DFT results

Compound & Space group & Case & Functional & Remark & Result & measured \\
\hline
V$_{2}$CN & P4/mmm & (110) in-plane biaxial strain of -1.6% & GFN1-xTB (tight binding) & without LO-TO splitting & highest zone-center phonon 539 cm-1 & - \\
Li$_{2}$ClBr & R$\bar{3}$m & - & DFT (PBE) & - & lattice constant a 3.773 Å; lattice constant c 18.46 Å; density 2.830 g/cm³; mean distance to the nearest neighbour 2.644 Å; shortest distance from Cl to its first shell of neighbours 2.620 Å; longest distance from Cl to its first shell of neighbours 2.620 Å & - \\
Na$_{2}$Zn$_{3}$Te$_{4}$ & P$\bar{4}$3m & (111) in-plane biaxial strain of +0.5% & MACE-MPA-0 (machine-learned potential) & - & energy relative to the unstrained cell 0.206 meV/atom; mean in-plane stress, positive in tension 0.211 GPa & - \\
Hf$_{3}$ZrN$_{4}$ & R$\bar{3}$m & (10$\bar{1}$0) in-plane biaxial strain of +1% & DFT (PBE) & - & density of states within about 0.2 eV of the Fermi level 0.300 states/eV per atom; energy relative to the unstrained cell 3.446 meV/atom; mean in-plane stress, positive in tension 4.744 GPa & - \\
WMoSeTe$_{3}$ & P3m1 & at p = 3 GPa & rev-vdW-DF2 & - & calculated smallest direct gap 0.818 eV & - \\
Hf2TiSe6 & - & sheet, -1% uniaxial strain in its plane, at right angles to a shortest lattice vector & DFT (PBE) & doubtful & density of states within about 0.2 eV of the Fermi level 0.126 states/eV per atom & - \\
GeSi2 & C2/c & -1.2% biaxial strain in the (001) plane & GFN1-xTB (tight binding) & - & energy relative to the unstrained cell 3.611 meV/atom; mean in-plane stress, positive in tension -2.144 GPa & - \\
MgVPCl & P4/mmm & (001) in-plane biaxial strain of -0.75% & LDA (VWN) & doubtful & density of states within about 0.4 eV of the Fermi level 0.742 states/eV per atom & - \\
Hf$_{3}$FeAl$_{2}$C & Fd$\bar{3}$m & - & DFT (PBE) & - & magnetic moment 0.0 μB/atom & - \\
Na$_{2}$InGa & F$\bar{4}$3m & - & DFT (PBEsol) & without LO-TO splitting & highest zone-center phonon 185 cm-1 & - \\
Ga$_{2}$PSb & P$\bar{4}$m2 & P$\bar{4}$m2-ordered, unlike-pair fraction 33% & DFT (PBEsol) & - & volume 24 Å³/atom & - \\
Li6CSe & P-6m2 & - & PET-MAD-S 1.6 (machine-learned potential) & - & bulk modulus 35 GPa & - \\
ZnSiN$_{2}$ & R3m & - & GW (G0W0 from PBE) & - & calculated band gap 1.8 eV & - \\
rock-salt KCl & - & (001) in-plane biaxial strain of -2.4% & PBE+D3(BJ) & - & calculated band gap 5.5 eV & unstrained KCl (NaCl type, Fm-3m): band gap = 8.5 eV \\
Ba$_{2}$NbTiO$_{6}$ & P4/mmm & +4.5% shear, axes [100] and [001] & PET-OMat-S (machine-learned potential) & - & lowest optical phonon at the zone centre (negative if imaginary) -76.65 cm⁻¹ & - \\
As4S3Te3 & R3m & - & PBE+D3(BJ) & - & lowest optical phonon at the zone centre (negative if imaginary) 15.19 cm⁻¹ & - \\
K$_{2}$TaNbO$_{6}$ & Fm$\bar{3}$m & - & MACE-MPA-0 (machine-learned potential) & - & bulk modulus 167 GPa & - \\
HfZr$_{2}$VSe$_{8}$ & Amm2 & - & DFT (PBEsol) & - & density 5.770 g/cm³; mean distance to the nearest neighbour 2.533 Å; lattice constant a 5.267 Å; lattice constant b 7.295 Å; lattice constant c 15.63 Å; mean distance from the Se site to its 2 nearest neighbours 2.580 Å & - \\
InGaAlAs3 & P3m1 & - & PET-MAD-S 1.6 (machine-learned potential) & - & shear modulus (Hill average) 33.38 GPa; Young's modulus (Hill average) 84.85 GPa; elastic constant C11 111.3 GPa; elastic constant C12 38.51 GPa; elastic constant C13 33.05 GPa; elastic constant C33 123.9 GPa & - \\
InGaAsP & Cm & - & DFT (PBE) & - & formation energy -0.3 eV/atom & - \\
Cu$_{2}$ScGaO$_{4}$ & P$\bar{3}$m1 & - & HSE06 hybrid DFT & - & calculated smallest direct gap 2.960 eV & - \\
Hg$_{2}$SnSe$_{2}$Te & I4/mmm & - & DFT-LDA & - & density 8.979 g/cm³; mean distance to the nearest neighbour 2.806 Å; lattice constant a 4.170 Å; lattice constant c 17.14 Å; mean distance from the Hg site to its 6 nearest neighbours 2.917 Å & - \\
MgZnCu & Imma & uniaxial strain ∥ [100]: +1.2% & DFT-LDA & - & volume 14 Å³/atom & - \\
TaWSSe$_{3}$ & P3m1 & uniaxial strain ∥ [11$\bar{2}$0]: -3% & PBE+D3(BJ) & - & lattice constant a 3.314 Å; lattice constant c 12.56 Å; density 8.976 g/cm³; mean distance to the nearest neighbour 2.505 Å; shortest distance from W to its first shell of neighbours 2.526 Å; longest distance from W to its first shell of neighbours 2.550 Å & - \\
MnCoPt2 & Pmmm & -3.6% uniaxial strain along [100] & PET-OMat-S (machine-learned potential) & - & energy relative to the unstrained cell 28.92 meV/atom; uniaxial stress, positive in tension -22.29 GPa & - \\
WTiMo2Te8 & Pmm2 & -0.75% uniaxial strain along [100] & rev-vdW-DF2 & - & lattice constant a 3.542 Å; lattice constant b 13.86 Å; lattice constant c 6.224 Å; density 7.848 g/cm³; mean distance to the nearest neighbour 2.736 Å; shortest distance from Ti to its first shell of neighbours 2.744 Å & - \\
Ge$_{3}$Si$_{3}$N$_{8}$ & C2 & (001) in-plane biaxial strain of +0.8% & SevenNet-0 (machine-learned potential) & - & energy relative to the unstrained cell 1.894 meV/atom; mean in-plane stress, positive in tension 3.535 GPa & - \\
Be3Zn3S4Se2 & Cm & +1% uniaxial strain along [001], other dimensions held & GLLB-SC & - & calculated smallest direct gap 4.394 eV & - \\
rock-salt MgO & - & at p = 5 GPa & DFT (PBEsol) & - & volume 9 Å³/atom & MgO (Fm-3m) at ambient pressure: volume = 9.34 Å³/atom (diffraction) \\
Zr2W2C3 & R3m & +1% biaxial strain in the (0001) plane & DFT (PBEsol) & - & volume 13 Å³/atom & - \\
Y$_{2}$O$_{3}$ & R$\bar{3}$c & (0001) in-plane biaxial strain of +1.5%, no out-of-plane cell relaxation & DFT (PBEsol) & - & energy relative to the unstrained cell 7.986 meV/atom; mean in-plane stress, positive in tension 5.714 GPa & - \\
Ga$_{4}$Sb$_{3}$As & Amm2 & at p = 1.5 GPa & DFT (PBE) & - & volume 28 Å³/atom & - \\